Simulation summary

compound  symmetry  system  method  remark  result  measured
BeZnGe₂N₄  No. 82  -  r2SCAN+rVV10  -  compression modulus 200 GPa  -
TcIn₂₂Sc₈MgS₄₈  No. 146  -  r²SCAN  -  modulus of rigidity 30 GPa; modulus of elasticity 80 GPa  -
Mo₈GdCa₇Sr₈Ba₈O₄₇N  No. 1  -  r²SCAN  the magnetic order is undecided  largest local moment 6.82 Bohr magnetons  -
Co3NiSi8  Pm-3m  -  LDA  -  compression modulus 200 GPa  -
tetragonal Fe₈Sr₈O₂₃  -  -  r²SCAN  -  elongation of the Wulff shape 1; flatness of the crystal's equilibrium form 1.01; Wulff area fraction of the main facet family 27 %; Wulff-shape surface energy Σγ_hkl A_hkl/ΣA_hkl 1.18 J m⁻²; ΔE_f (5 nm particle) -2.205 eV atom⁻¹; sphericity of the Wulff shape 0.96  -
Be₄As₂O  No. 148  -  HSE06  -  computed E_gap 2.38 eV  -
CuMg₄Y  No. 65  -  r²SCAN  -  theoretical density 3.15 g cm⁻³; signed distance to the hull of all other phases (positive above) -3 meV atom⁻¹; cohesion energy 2.61 eV atom⁻¹; DOS at E_F 0.49 per eV per atom  -
hexagonal molybdenum(IV) telluride  -  -  r2SCAN+D4  -  theoretical density 7.51 g cm⁻³; signed distance to the hull of all other phases (positive above) -79 meV atom⁻¹  density 7.7 g/cm³
Zn₂SeS  No. 115  -  HSE06  -  computed direct gap E_g^dir 2.68 eV; computed E_g^SOC 2.58 eV; theoretical density 4.67 g cm⁻³; signed distance to the hull of all other phases (positive above) 11 meV atom⁻¹  -
InCs₆As₃  No. 11  -  r2SCAN+rVV10  -  total magnetic moment per atom 0.00 Bohr magnetons per atom  -
germanium(IV) sulfide (GeS₂)  No. 88  -  HSE06  -  total magnetic moment per atom 0.00 Bohr magnetons per atom  -
4Hc-tantalum(IV) selenide  -  -  r2SCAN+rVV10  -  volume 22.3 A^3/atom  volume 21.75 Å³/atom (diffraction)
ScSb5O14  P21  (100) surface, on: cation  r²SCAN  -  adsorption energy of H₂O at a cation site -1.07 eV; adsorption energy of NH₃ at a cation site -1.43 eV; cation-site adsorption energy of H₂O relative to that of NH₃ 0.36 eV  -
Pt₂Ta₃B₄  No. 71  element: Pt  r²SCAN  -  γ (most stable face and termination) 2.42 J m⁻²  -
AlYAs₂  No. 122  -  HSE06+D3  -  volume 22.3 A^3/atom  -
Y2Zr2N3  R-3m  -  r²SCAN  -  theoretical density 6.19 g cm⁻³; signed distance to the hull of all other phases (positive above) 97 meV atom⁻¹; cohesion energy 6.47 eV atom⁻¹; DOS at E_F 0.42 per eV per atom  -
pseudowollastonite-type BaGeO3  C2/c  carriers: electrons  HSE06 with spin-orbit coupling where it matters, over all directions  -  electron effective mass 0.46 m_0  -
SnTaO4  C2/c  -  r²SCAN  -  compression modulus 135 GPa  -
Zn₂Mg₉As₄Te₅ (011̄8) surface  No. 166  -  r2SCAN+rVV10  -  E_vac − E_VBM 5.10 eV  -
NaLaC₂N₄  No. 97  -  r2SCAN+U ΔSCF  -  Stokes shift ΔS for Ce³⁺ ions 0.16 eV  -
dinickel trioxide (Ni₂O₃)  No. 167  -  r²SCAN  -  formation energy per atom -1.07 eV atom⁻¹  Ni2O3 (phase not stated): formation enthalpy -489.5 kJ/mol
La12BiMg6Pt4IrO36  P-1  -  HSEsol  -  computed E_gap 2.46 eV  -
Lu₃GdO₆  No. 206  -  HSE06  -  computed direct gap E_g^dir 5.31 eV; computed E_g^SOC 5.18 eV  -
Hf₂N₂Te  No. 164  -  r²SCAN  -  modulus of rigidity 79 GPa; modulus of elasticity 201 GPa  -